Calculated properties

Formula	Space group	Case	Method	Volume [Å³/atom]	lab value
MgPtPdAu	Pmmm	-	PBEsol	15.5	-
Li3UO4	I4/mmm	+3% uniaxial strain along [100]	PBEsol	10.5	-
CuGa3P2Se2	P-4m2	-	LDA	20.5	-
AlAsIn2P2	P3m1	under biaxial strain of +1% in the (0001) plane	N12	24.4	-
AgBaP	P-6m2	-	r2SCAN	26.2	AgBaP (P63/mmc): volume 25.76 Å³/atom (diffraction)
LiPtTi4	P4/mmm	under biaxial strain of -1.6% in the (110) plane	r2SCAN	16.4	-
niobium iron antimonide (NbFeSb)	F-43m	under biaxial strain of -1% in the (001) plane	r2SCAN	17.1	-
GaInLaY	F-43m	-	HSE12	26.9	-